Simulation summary

| crystal | symmetry | case | lab value | theory | remark | result |
|---|---|---|---|---|---|---|
| Ag2Ga2Se3Te | P3m1 | - | - | r2SCAN+D3(BJ) | - | average DOS within approximately ±0.4 eV of the Fermi level 0.491 states/eV per atom |
| CoGe4NiPt2 | Pm, no. 6 | - | - | LAK | - | theoretical band gap 0.0 eV |
| Ni2GeSi | P21/m | +1.2% biaxial strain in the (001) plane | - | MACE-MPA-0 (machine-learned potential) | - | V/N 13 Å³/atom |
| Br4Cl2LaSc | Pm, no. 6 | -1.5% uniaxial strain along [001] | - | GGA-PBEsol | doubtful | hole effective mass (harmonic mean over directions) 1.521 m_e |
| SnZrO3 | R3m | -1% biaxial strain in the (0001) plane | - | r²SCAN | without LO-TO splitting | highest phonon wavenumber at q = 0 (without LO–TO splitting) 607 cm-1 |
| CuO2Sn | - | nanosheet, +2% uniaxial strain along a shortest lattice vector, other dimensions held | - | GGA-PBEsol | - | E_strained − E_unstrained 2.963 meV per atom |
| Al2BiO6Sc | R3, no. 146 | - | - | GGA-PBE | - | hole effective mass (harmonic mean over directions) 1.651 m_e; Voigt–Reuss–Hill shear modulus 88.81 GPa; isotropic Young's modulus in the Voigt–Reuss–Hill (VRH) scheme 223.4 GPa; elastic stiffness coefficient c11 325.7 GPa; elastic stiffness coefficient c12 135.4 GPa |
| O6Pb2TiZr | I4mm, no. 107 | - | - | GLLB-SC | - | hole effective mass (harmonic mean over directions) 0.642 m_e |
| ordered Mg0.25Zn0.75O | Cm, no. 8 | +2.4% biaxial strain in the (100) plane, other dimensions held | Mg0.25Zn0.75O (alloy, wurtzite, P63mc): band gap 3.8 eV (film, 300 K, optical absorption) | HSE06@PBE | - | theoretical band gap 3.0 eV |
| rutile O2Ti | P4_2/mnm, no. 136 | -3% biaxial strain in the (001) plane, other dimensions held | unstrained O2Ti (anatase, I41/amd): hole mass 0.8 m_e | GGA-PBEsol | - | hole effective mass (harmonic mean over directions) 1.881 m_e; E_strained − E_unstrained 32.29 meV per atom; mean biaxial stress (tension positive) -17.12 GPa |
| O4TiV | C2/c, no. 15 | - | - | HSE | - | magnetic moment 0.2 μB/atom |
| GeN4Si2 | R3m, no. 160 | at 16 GPa | - | r²SCAN | - | hole effective mass (harmonic mean over directions) 0.832 m_e |
| CoFe2Ni | Pmmm, no. 47 | - | - | GGA-PBE | - | average DOS within approximately ±0.2 eV of the Fermi level 1.159 states/eV per atom; average Fermi velocity 2.767 10⁵ m/s; spin polarization around the Fermi energy -5.55 %; largest atomic spin magnetic moment 2.284 Bohr magnetons |
| Si2GeSn | P-4m2 | -1.2% biaxial strain in the (001) plane | - | DFT-LDA | - | V/N 23 Å³/atom |
| C2InLa6Zn | P4/mmm, no. 123 | on the lattice of La6CdInC2 | - | GGA-PBEsol | - | ⟨d_NN⟩ 2.792 Å; mean Zn-site bond distance (CN = 12) 3.636 Å |
| Gd2FeSbO7 | Imma | - | - | PBE+U | - | magnetic moment 0.0 μB/atom |